First-principles data

1. Cd3SSe2 in Imm2: PET-MAD-S 1.6 (machine-learned potential) volume 27.6 Å³/atom
2. La2Ni2Ga3Al in Amm2: DFT (PBEsol) volume 19.4 Å³/atom
3. FePd2Pt in Pmmm, +1.6% uniaxial strain along [010]: DFT (PBEsol) volume 14.1 Å³/atom
4. cubic perovskite LaAlO3, +1.6% biaxial strain in the (001) plane: PET-MAD-S 1.6 (machine-learned potential) volume 11.0 Å³/atom [experiment: unstrained LaAlO3 (Pm-3m): volume = 11.08 Å³/atom (diffraction)]
5. GeSi2O6 in C2, -1.6% uniaxial strain along [001]: DFT (PBE) volume 13.5 Å³/atom
6. In5BN6 in P3m1: PET-MAD-S 1.6 (machine-learned potential) volume 14.1 Å³/atom
7. BN in P-6m2, -3% biaxial strain in the (0001) plane: GFN1-xTB (tight binding) volume 8.8 Å³/atom [experiment: unstrained BN (F-43m): volume = 5.91 Å³/atom (diffraction)]
8. TaMoCo3Ni3 in Pm, -2.25% biaxial strain in the (001) plane: PET-OMat-S (machine-learned potential) volume 11.6 Å³/atom